Calculated properties

Crystal, Space group, Case, Method, Remark, Result, experiment
Al4ZrC4, No. 164, at 4 GPa, GGA-PBE, -, density of states within about 0.4 eV of the Fermi level 0.120 states/eV per atom, -
Li2TaNbO6, R-3, at 2.5 GPa, GGA-PBE, -, calculated smallest direct gap 2.981 eV, -
In4AlGaSe3S3, Cm, -, PBE+D3(BJ), -, lattice constant a 11.28 Å; lattice constant b 3.903 Å; lattice constant c 13.77 Å; density 5.203 g/cm³; mean distance to the nearest neighbour 2.544 Å; β of the conventional cell 110.6 °, -
Bi2S2Te, No. 139, at 2 GPa, SCAN, doubtful, density of states within about 0.2 eV of the Fermi level 0.087 states/eV per atom, -
MgZnGe2O6, R3, -, HSE06@PBE, -, calculated smallest direct gap 5.278 eV, -
ordered Hf0.5Zr0.5O2, No. 4, -, GGA-PBEsol, -, volume 11.1 Å³ per atom, -
ordered Zn0.25Cd0.75Te, No. 215, -2.4% uniaxial strain along [110], bond-order (force field), -, lowest optical phonon at the zone centre (negative if imaginary) 67.92 cm⁻¹, -
cubic ZrN, -, -, r²SCAN, -, volume 12.0 Å³ per atom, volume = 11.99 Å³/atom (diffraction)
VWN2, No. 164, -, PET-OMat-S (machine-learned potential), -, bulk modulus 350 GPa, -
MgCd2CuO4, P3m1, -, PBEsol+U, -, density of states within about 0.2 eV of the Fermi level 0.198 states/eV per atom; spin polarisation near the Fermi level -89.27 %; largest spin moment on one atom 0.661 μB, -
Ta2VC3, No. 139, +1.5% biaxial strain in the (001) plane, PET-OMat-S (machine-learned potential), -, "energy relative to the unstrained cell 9.853 meV/atom; mean in-plane stress, positive in tension 9.496 GPa", -
Lu2ScTiO6, No. 87, -, HSE06+D3(BJ)-ATM, -, net moment 0.10 μB per atom, -
ordered GaSe0.5S0.5, No. 186, "+1.5% biaxial strain in the (0001) plane, other dimensions held", PBE+D3(BJ), -, mean distance to the nearest neighbour 2.423 Å; shortest distance from Se to its first shell of neighbours 2.465 Å; longest distance from Se to its first shell of neighbours 2.465 Å, -
LiOH, No. 160, -4.5% uniaxial strain along [0001], SevenNet-l3i5 (machine-learned potential), -, "energy relative to the unstrained cell 4.352 meV/atom; uniaxial stress, positive in tension -3.684 GPa", -
Zn3S2Se, No. 156, -, GGA-PBEsol, -, volume 20.3 Å³ per atom, -
GaB5N5Sb, No. 156, -, r²SCAN+rVV10, -, volume 10.1 Å³ per atom, -
Sr6Ru2ZnO12, No. 12, +2.25% biaxial strain in the (001) plane, GGA-PBE, -, "energy relative to the unstrained cell 7.346 meV/atom; mean in-plane stress, positive in tension 3.695 GPa", -
ordered Ba0.5Sr0.5ZrO3, No. 25, -3% uniaxial strain along [001], GGA-PBEsol, doubtful, hole mass (harmonic mean over directions) 1.239 m_e, -
B4N3P, No. 38, -, HSE, -, calculated smallest direct gap 1.995 eV, -
HgPSeS2, -, sheet, GGA-PBE, -, electron affinity 4.14 eV, -
PdNiSi2, No. 31, -0.5% biaxial strain in the (100) plane, PW91, -, density of states within about 0.2 eV of the Fermi level 0.259 states/eV per atom, -
alpha-AlF3, -, on the lattice of GaF3, r²SCAN, doubtful: two programs disagree under PBEsol, hole mass (harmonic mean over directions) 3.339 m_e, -
ordered Ga0.8Al0.2As, No. 82, -, GGA-PBEsol, -, energy of formation -0.34 eV per atom, -
NaAsS2, No. 166, at 4.5 GPa, MACE-MPA-0 (machine-learned potential), -, bulk modulus 69 GPa, -